PBE+rVV10L predicts that the (010) surface of TiSi (space group Cmmm) (8.3 Å film) has a work function of 3.69 eV. PBEsol predicts that N incorporated on the S sublattice (N_S) (next to 2 Sc and 2 Zr) in orthorhombic Sc₂ZrAs₂S₂ (space group Pmmm, no. 47) (1/8 substitution) has a lattice constant a of 5.130 Å, a lattice constant b of 5.266 Å, a lattice constant c of 5.327 Å, a mean distance from the doped site to its 4 nearest neighbours of 2.424 Å and a change in volume per atom of -0.340 %. HSE06 predicts that Te incorporated on the Cl sublattice (Te_Cl) in a sheet of ScCl₃ (1/24 substitution) (remark: doubtful) has an ionization potential of 7.20 eV. PBE predicts that the orthorhombic HfZr₂CN₂(010) surface (space group Immm, no. 71) (4.6-Å-thick slab) has a work function of 2.49 eV. r²SCAN predicts that Sc2AlGaN4 (space group Cm) (remark: doubtful: it includes the strain energy of another functional's geometry) has a formation energy of -1.44 eV per atom. PBEsol gives rhombohedral SbAs (space group R3m, no. 160) a lattice constant a of 4.057 Å, a lattice constant c of 10.46 Å, a density of 6.573 g/cm³, a mean distance to the nearest neighbour of 2.736 Å and a mean distance from Sb to its 3 nearest neighbours of 2.736 Å. In the lab, it shows a = 4.066, c = 10.889 Å (single crystal, 295 K, single-crystal X-ray diffraction). In the lab, SbAs (stibarsen, R-3m) shows a density of 6.307 g/cm³ (calculated from X-ray cell). PBE gives the tetragonal WGe₂(110) surface (space group I4/mmm, no. 139) (11.7-Å-thick slab) a density of states within about 0.2 eV of the Fermi level of 0.578 states/eV per atom. PBE gives monoclinic In₂GaAl₃N₆ (space group Cm, no. 8) a lattice constant a of 12.14 Å, a lattice constant b of 3.272 Å and a lattice constant c of 7.776 Å.